Simulation summary

When rhombohedral silver manganese fluoride (Ag6MnF12) (space group R-3) is calculated with r2SCAN meta-GGA, the formation enthalpy is -1.6 eV atom⁻¹. When triclinic calcium vanadium oxide (CaVO3) (space group P-1) is calculated with r2SCAN+U, the formation enthalpy is -2.9 eV atom⁻¹. When a randomly substituted solid solution of HfSi0.5Ge1.5 (space group Cmcm) is calculated with r2SCAN meta-GGA, the formation enthalpy is -0.5 eV atom⁻¹. When monoclinic ZnSiP (space group Cm) is calculated with r2SCAN+rVV10, the formation enthalpy is -0.2 eV atom⁻¹. When tetragonal barium neodymium manganese oxide (BaNd2Mn2O7) (space group I4/mmm) is calculated with r2SCAN+U, the formation enthalpy is -3.0 eV atom⁻¹. When Sc2N (space group R-3m) is calculated with r2SCAN meta-GGA, the formation enthalpy is -1.4 eV atom⁻¹. When Ba3V2O3S4 (space group P63) is calculated with r2SCAN meta-GGA, the formation enthalpy is -2.4 eV atom⁻¹. When Gd2Ti2O7 (space group C2/m) is calculated with r2SCAN meta-GGA, the formation enthalpy is -3.5 eV atom⁻¹. When Gd2Ti2O7 (Fd-3m) is measured, the formation enthalpy is -3823 kJ/mol (high-temperature oxide melt solution calorimetry). When monoclinic Cs2Ge2Se5 (space group C2/c) is calculated with r2SCAN+rVV10, the formation enthalpy is -0.8 eV atom⁻¹. We ran r2SCAN+U on orthorhombic lutetium vanadium oxide (LuVO3) (space group Pnma) and found that its formation enthalpy is -3.3 eV atom⁻¹. When a random alloy of SnO1.5S0.5 (space group P42/mnm) is calculated with r2SCAN meta-GGA (remark: The cell didn't keep the structure that is given, since its atoms moved up to 1.2 Å from their sites, so its values are those of a distorted form), the formation enthalpy is -1.3 eV atom⁻¹. We ran r2SCAN+rVV10 on trigonal cadmium pertechnetate (space group P-3m1) and found that its formation enthalpy is -1.5 eV atom⁻¹.